formula & symmetry & system & experiment & functional & remark & result \\
\hline
C4H6N6O3 & C2/c & - & - & r2SCAN & - & harmonic mean of the directional hole effective masses 4.100 m0 \\
BaVH$_{6}$ & R$\bar{3}$ & - & - & r2SCAN & - & electronic DOS in a window of about ±0.2 eV centered on the Fermi energy 0.106 states/eV per atom; near-E$_{F}$ spin polarization 85.07 %; maximum local spin moment 0.814 μB \\
Sr$_{2}$Pb$_{4}$O$_{4}$BrCl$_{3}$ & P1 & -2% biaxial strain in the (001) plane & - & r²SCAN+rVV10 & - & maximum first-shell Cl–neighbour separation r$_{max}$ 2.889 Å; ε$_{⊥}$ (normal to the (001) plane) 1.351 % \\
Hg$_{2}$CdSeTe$_{2}$ & P3m1 & - & - & PBEsol & - & mean atomic volume 32.6 A^3/atom \\
CrSCl & P3m1 & at 2 GPa & - & rev-vdW-DF2 & - & lattice constant a 3.381 Å; c 5.546 Å; theoretical density 3.614 g/cm³; mean distance to the closest neighbouring atom 2.359 Å; smallest first-neighbour distance of chromium 2.309 Å; maximum first-shell Cr–neighbour separation r$_{max}$ 2.458 Å \\
Al$_{6}$Sb$_{5}$As & Cm & - & - & PET-MAD-S 1.6 (machine-learned potential) & - & lowest zone-centre optic mode frequency (negative when imaginary) 50.09 cm^-1 \\
EuOBr & P4/nmm & +0.8% uniaxial strain along [001] & - & rev-vdW-DF2 & - & mean lateral strain ε$_{lat}$ -0.144 % \\
LaHfSbO$_{6}$ & P312 & +0.5% biaxial strain in the (11-20) plane & - & SevenNet-0 (machine-learned potential) & - & mean atomic volume 14.7 A^3/atom \\
Sn$_{6}$S$_{2}$PoTe$_{3}$ & C2/m & - & - & r2SCAN & - & reflectivity at 589 nm 67.56 %; RI at 589 nm 4.185; Im(ñ) at 589 nm 4.972; RI at 193 nm 1.234; Im(ñ) at 193 nm 1.507 \\
HfZrAg & Immm & - & - & SG4 & - & electronic DOS in a window of about ±0.4 eV centered on the Fermi energy 0.644 states/eV per atom \\
Mg$_{2}$Mn$_{2}$S$_{3}$Te & Cm & spins parallel & - & r2SCAN & - & maximum local spin moment 4.469 μB \\
ZrNi$_{2}$Sb$_{2}$ & I4/mmm & - & - & PBEsol & - & electronic DOS in a window of about ±0.2 eV centered on the Fermi energy 0.536 states/eV per atom \\
Fr$_{5}$BrClI$_{3}$ & P1 & Cm order with 42% unlike pairs & - & HSE06 & doubtful: it includes the strain energy of another functional's geometry & energy relative to the Cm ordering with 37% unlike pairs -0.467 meV atom⁻¹ \\
ScZr$_{2}$In$_{3}$ & Cmmm & - & - & MACE-MPA-0 (machine-learned potential) & - & bulk elastic modulus 86 GPa \\
In$_{7}$GaSe$_{4}$S$_{4}$ & P3m1 & - & - & LDA & - & harmonic mean of the directional hole effective masses 0.200 m0 \\
COS & R3m & at 4.5 GPa & COS (R3m): highest zone-centre phonon = 2004 cm⁻¹ (film, 65 K, infrared transmission at normal incidence) & HSE06+D3 & without LO-TO splitting & highest Γ-point phonon frequency 2092 cm^-1 \\
PtAuS2 & P2/m & - & - & mBEEF & - & electronic DOS in a window of about ±0.2 eV centered on the Fermi energy 0.195 states/eV per atom \\
Zn$_{2}$Sn$_{2}$HgTe$_{5}$ & P1 & - & - & PET-OMAD-S (machine-learned potential) & - & mean atomic volume 30.1 A^3/atom \\
HfTi$_{2}$N$_{2}$ & Immm & - & - & optB88-vdW & - & electronic DOS in a window of about ±0.2 eV centered on the Fermi energy 0.409 states/eV per atom \\
TiRh5Ni2 & I4/mmm & - & - & r2SCAN & - & theoretical density 10.74 g/cm³; mean distance to the closest neighbouring atom 2.589 Å; lattice constant a 3.784 Å; c 14.68 Å; avg. NN distance at the Ti site (12 neighbors) 2.687 Å \\
orthorhombic Bi2Se3 & Pnma & -1.5% biaxial strain in the (001) plane & unstrained Bi2Se3 (tetradymite, R-3m): band gap = 0.27 eV (298 K) & r2SCAN & - & calculated lowest direct bandgap 1.330 eV \\
La4AgZn2Al & C2/m & R-3m order & - & BEEF-vdW & - & electronic DOS in a window of about ±0.4 eV centered on the Fermi energy 0.956 states/eV per atom \\
CaZn$_{3}$O$_{4}$ & Cm & - & - & PBEsol & doubtful & mean high-frequency relative permittivity 4.569; static refractive index n(0) averaged over directions 2.137 \\
C$_{19}$Cr$_{2}$Fe$_{3}$O$_{19}$Sb$_{2}$ & P$\bar{1}$ & - & - & r²SCAN+rVV10 & - & maximum first-shell C–neighbour separation r$_{max}$ 1.148 Å \\
SrHfTeO$_{6}$ & P312 & - & - & N12 & - & lowest zone-centre optic mode frequency (negative when imaginary) 94.62 cm^-1; mean high-frequency relative permittivity 3.439; static refractive index n(0) averaged over directions 1.855; birefringence Δn (n$_{e}$ − n$_{o}$) -0.238 \\
AgPS2 & P4mm & - & - & HSEsol & - & calculated energy band gap 0.00 eV \\
ZrCo$_{2}$P$_{2}$ & I4/mmm & - & - & PBEsol+DMFT & - & largest lasting magnetic moment of any d shell in the paramagnetic regime 0.265 μB; largest instantaneous d-electron local moment 1.342 μB; m*/m$_{band}$ 1.456 \\
Co2PdPt2 & C2/m & on the lattice of Co2PdNi2 & - & PBEsol & - & magnetization M 0.84 μB/atom \\
Fe2Ga2Se5 & P-3m1 & - & - & r²SCAN+rVV10 & not the ground state & mean atomic volume 21.9 A^3/atom \\
C$_{8}$H$_{4}$As$_{2}$ & P2$_{1}$/c & at 1.5 GPa & - & LDA & - & electronic DOS in a window of about ±0.4 eV centered on the Fermi energy 0.039 states/eV per atom \\
Ti$_{2}$PSb & P6$_{3}$/mmc & - & - & MVS & - & calculated energy band gap 0.00 eV \\
Mg$_{3}$Al$_{2}$P$_{4}$ & C2/c & at 1.5 GPa & - & PBEsol & - & median optical transition energy E$_{med}$ 4.221 eV \\